DFT results

We ran r2SCAN+rVV10 on In2RuMoSe6 (space group P-1) and found that its volume per atom is 24.4 Å3/atom.
When AlBO3 (space group P-3m1) is calculated with r2SCAN meta-GGA, the volume per atom is 8.5 Å3/atom. As measured, AlBO3 (R-3c) has a volume of 7.91 Å³/atom (diffraction).
We ran r2SCAN meta-GGA on tetragonal magnesium orthotitanate (non-spin-polarized) and found that its volume per atom is 10.7 Å3/atom.
When α-manganese telluride is calculated with r2SCAN meta-GGA, the volume per atom is 24.5 Å3/atom. When MnTe (P63/mmc) is measured, the volume is 26.62 Å³/atom (diffraction).
We ran r2SCAN+rVV10 on orthorhombic B₂As (space group Fddd, no. 70) and found that its volume per atom is 12.8 Å3/atom.
When monoclinic Ga₃Ge₂ (space group C2, no. 5) is calculated with r2SCAN meta-GGA, the volume per atom is 21.1 Å3/atom.
We ran r2SCAN meta-GGA on Mg2Ga2O5 (space group P21/m) and found that its volume per atom is 10.0 Å3/atom.
When NiB3 (space group Pnma) is calculated with r2SCAN meta-GGA, the volume per atom is 7.7 Å3/atom.
We ran r2SCAN+rVV10 on monoclinic TaSnO₄ (space group C2/c, no. 15) and found that its volume per atom is 12.5 Å3/atom.
We ran DFT (PBEsol) on cubic Ni₄N (tetranickel nitride) (space group Pm3̄m, no. 221) and found that its volume per atom is 9.9 Å3/atom.
When chalcopyrite zinc tin phosphide (space group I4̄2d, no. 122) is calculated with r2SCAN+rVV10, the volume per atom is 22.4 Å3/atom.
When monoclinic Sr₂B (space group C2/m, no. 12) is calculated with r2SCAN meta-GGA, the volume per atom is 38.0 Å3/atom.
When kotoite-type cobalt orthoborate is calculated with r2SCAN+U, the volume per atom is 9.5 Å3/atom. When it is measured, the volume is 9.49 Å³/atom (diffraction).
When monoclinic SrRuO₅ (space group C2/m, no. 12) is calculated with r2SCAN meta-GGA, the volume per atom is 14.8 Å3/atom.
We ran r2SCAN+rVV10 on triclinic Ta₂BiS₇ (space group P1̄, no. 2) and found that its volume per atom is 21.9 Å3/atom.
We ran r2SCAN meta-GGA on orthorhombic Ga₄Cu₇ (space group Pmm2, no. 25) (non-spin-polarized) and found that its volume per atom is 13.1 Å3/atom.
We ran r2SCAN+U on orthorhombic Fe₃LaSrO₇ (space group Cmm2, no. 35) and found that its volume per atom is 14.7 Å3/atom.
When monoclinic ZnBaSb₂O₅ (space group C2/c, no. 15) is calculated with r2SCAN meta-GGA, the volume per atom is 18.6 Å3/atom.
When triclinic W₂Tl₂O₇ (space group P1̄, no. 2) is calculated with r2SCAN meta-GGA, the volume per atom is 18.5 Å3/atom.
We ran r2SCAN meta-GGA on hexagonal SnPd (space group P6₃/mmc, no. 194) and found that its volume per atom is 20.1 Å3/atom. Experiment gives SnPd (Pnma) a volume of 18.74 Å³/atom (diffraction).
We ran DFT (PBEsol) on tetragonal Al₂Mn₄MoTa (space group P4/mmm, no. 123) and found that its volume per atom is 12.7 Å3/atom.
We ran r2SCAN meta-GGA on BaScF (space group C2/c) and found that its volume per atom is 30.1 Å3/atom.
When monoclinic MoNbCo₂S₆ (space group C2/m, no. 12) is calculated with r2SCAN+rVV10, the volume per atom is 16.2 Å3/atom.
When trigonal In₃Pd₂Co (space group P3̄m1, no. 164) is calculated with DFT (PBEsol), the volume per atom is 16.4 Å3/atom.
When NbCoB (space group Pmma) is calculated with r2SCAN meta-GGA, the volume per atom is 11.1 Å3/atom.
When tetragonal TiSrO (space group P4/nmm, no. 129) is calculated with r2SCAN meta-GGA, the volume per atom is 17.5 Å3/atom.
We ran r2SCAN meta-GGA on tetragonal PbCdPt₄Th₄ (space group P4/m, no. 83) and found that its volume per atom is 24.3 Å3/atom.
We ran r2SCAN meta-GGA on Mn13Si11N24 (space group P-4) and found that its volume per atom is 10.6 Å3/atom.
We ran r2SCAN+rVV10 on orthorhombic Ni₂Y₂S₅ (space group Pnma, no. 62) and found that its volume per atom is 17.8 Å3/atom.
When monoclinic VSbF₈ (space group P2₁, no. 4) is calculated with r2SCAN+rVV10, the volume per atom is 13.6 Å3/atom.
We ran r2SCAN meta-GGA on hexagonal VTi₃N₄ (space group P6₃/mmc, no. 194) (non-spin-polarized) and found that its volume per atom is 9.2 Å3/atom.
We ran r2SCAN+U on hexagonal CoO (cobalt(II) oxide) (space group P6₃/mmc, no. 194) and found that its volume per atom is 9.7 Å3/atom. In experiments on CoO (Fm-3m), the volume is 9.65 Å³/atom (diffraction).